Calculated properties

K2NiF4-type Sr2ZrO4, ε_biax = -4.5% in the (001) plane / PBEsol (remark: doubtful) / electron band mass 0.47 m_0
Ni3Sb in Pm-3m / PBE / average DOS within approximately ±0.2 eV of the Fermi level 0.925 states/eV per atom / avg. Fermi velocity vF 2.539 10⁵ m/s
InSc2BN4 in Cm, -1.5% biaxial strain in the (010) plane / PBEsol / volume 12.2 Å^3/atom
rhombohedral yttrium oxide fluoride in R-3m / HSE03 / calculated bandgap 6.40 eV; vs observed: band gap = 7.2 eV (powder)
InGa2P3 in R3, at 4.5 GPa / HSE06@PBE / calculated minimum direct band gap 1.819 eV
PbSiP2 in P3m1 / LDA / lowest optical phonon frequency at Γ (imaginary shown as negative) 59.50 cm^-1
tetragonal lead titanium oxide / PBE (remark: doubtful: it relaxed to a cell whose proportions differ from the given one's by over 8%) / volume 14.1 Å^3/atom; vs observed: volume = 12.63 Å³/atom (diffraction)
TaTiCN in P4/mmm / PET-MAD-S 1.6 (machine-learned potential) / C44 135.5 GPa / Poisson's ratio (Voigt–Reuss–Hill average) 0.248 / polycrystalline longitudinal elastic wave velocity vl 6.966 km/s / transverse acoustic velocity vT in polycrystalline form 4.030 km/s / Debye temperature ΘD from the average sound velocity 610.3 K
Cs3HoBr6 in Fm-3m, at 1.5 GPa / PBEsol / volume 41.1 Å^3/atom
BiSbTe3, isolated sheet / BLYP / VBM depth below vacuum 5.00 eV
SnGeSi2O8 in Cmmm, +1.6% biaxial strain in the (001) plane / RPBE+D3 / direction-averaged hole mass mh (harmonic mean) 1.438 m_0
AuAgGa4 in Pmn21, -0.8% biaxial strain in the (010) plane / PBEsol / longest Au–X distance (X = first-shell neighbor) 2.870 Å / out-of-plane strain ε⊥ for the (010) orientation 0.942 %
CrZr2N3 in I4/mmm / MACE-MPA-0 (machine-learned potential) / lowest optical phonon frequency at Γ (imaginary shown as negative) 131.1 cm^-1
rock-salt barium monotelluride in Fm-3m / r²SCAN / volume 44.3 Å^3/atom; vs observed: volume = 42.62 Å³/atom (diffraction)
Yb3YNi4Sb4 in P-43m, under 12 GPa pressure / PBEsol / volume 18.5 Å^3/atom
Hf3Nb2Mo3N8 in Pm, +1.5% uniaxial strain along [100] / rVV10 / average DOS within approximately ±0.4 eV of the Fermi level 0.395 states/eV per atom
ordered Hf0.5Zr0.5C in R-3m, at the lattice parameters of HfTiC2 / optB88-vdW / average DOS within approximately ±0.2 eV of the Fermi level 0.136 states/eV per atom
β-niobium subnitride in P-31m / LDA / a-axis length 5.236 Å / unit-cell edge length c 4.923 Å / density ρ 8.516 g/cm^3 / mean nearest-neighbour distance 2.135 Å / shortest N nearest-neighbour distance 2.134 Å / longest N–X distance (X = first-shell neighbor) 2.138 Å; vs observed: a = 5.267, c = 4.988 Å (β); Nb2N (phase not stated): density = 8.31 g/cm³ (X-ray)
wurtzite indium(III) phosphide in P6_3mc / PBE / a-axis length 4.207 Å / unit-cell edge length c 6.902 Å / density ρ 4.577 g/cm^3 / mean nearest-neighbour distance 2.578 Å; vs observed: InP (F-43m): density = 4.79 g/cm³ (theoretical density); InP (P63mc): a = 4.142, c = 6.801 Å (nanostructure, X-ray diffraction)
Mo2CoS4 in C2/m / PBE / shortest Mo nearest-neighbour distance 2.367 Å / longest Mo–X distance (X = first-shell neighbor) 2.980 Å
VZn3 in Pm-3m, ε_biax = -1.5% in the (001) plane / PBE / density ρ 7.455 g/cm^3 / mean nearest-neighbour distance 2.664 Å / shortest V nearest-neighbour distance 2.664 Å / longest V–X distance (X = first-shell neighbor) 2.703 Å / out-of-plane strain ε⊥ for the (001) orientation 1.426 %
TiAlN2 in P-4m2 / PET-MAD-S 1.6 (machine-learned potential) / G_VRH 96.80 GPa / Young's modulus (Voigt–Reuss–Hill average) 249.0 GPa / C11 338.9 GPa / C12 89.81 GPa / C13 150.0 GPa / C33 289.3 GPa; vs observed: Ti0.5Al0.5N (alloy): Young's modulus = 450 GPa (film, approximate, sputtered coating, residual stress -1.5 GPa)
anti-Ruddlesden–Popper Ca4Bi2O, -3% [001] uniaxial strain / PBE0@PBE / calculated minimum direct band gap 2.562 eV
LiBiPb2O6 in P4/mmm / PBE (remark: doubtful) / average DOS within approximately ±0.2 eV of the Fermi level 0.085 states/eV per atom
trigonal Te in P3121, at 6 GPa / r2SCAN+D3(BJ) (remark: without LO-TO splitting) / maximum zone-center phonon frequency (no LO-TO splitting) 138 cm^-1; vs observed: Te (P3221) at ambient pressure: highest zone-centre phonon = 141 cm⁻¹ (Raman at room temperature)
YScTa2O8 in P2, ε_biax = +1% in the (001) plane / SevenNet-0 (machine-learned potential) / E_strain 1.848 meV/atom / mean in-plane stress σ∥ (positive = tensile) 2.328 GPa
InSbSeTe2 in P2_1/m, at the lattice parameters of BiSbSeTe2 / SCAN / calculated bandgap 0.00 eV
VOSe in Cmmm, -3.6% [100] uniaxial strain / PBE / net magnetization 0.35 μ_B/atom
VW2SiGe5 in Cm / PBEsol / average DOS within approximately ±0.2 eV of the Fermi level 0.353 states/eV per atom
Zr2Ag in I4/mmm, under 3 GPa pressure / PBEsol / a-axis length 3.166 Å / unit-cell edge length c 11.99 Å / density ρ 8.022 g/cm^3 / mean nearest-neighbour distance 2.966 Å / shortest Zr nearest-neighbour distance 2.966 Å / longest Zr–X distance (X = first-shell neighbor) 3.166 Å; vs observed: Zr2Ag (I4/mmm) at ambient pressure: a = 3.246, c = 12.004 Å (diffraction)
ordered Hf0.5Ti0.5Si2 in F222, under 2.5 GPa pressure / PBE / a-axis length 4.909 Å / b lattice parameter 8.396 Å / unit-cell edge length c 8.737 Å / density ρ 6.247 g/cm^3 / mean nearest-neighbour distance 2.585 Å
wurtzite Si0.5Ge0.5 in P6_3mc, -1.2% [11-20] uniaxial strain / Tersoff (force field) (remark: without LO-TO splitting) / maximum zone-center phonon frequency (no LO-TO splitting) 455 cm^-1; vs observed: Si0.5Ge0.5 (diamond-type random alloy, Fd-3m): highest zone-centre phonon = 490 cm⁻¹ (film, 300 K, Raman scattering)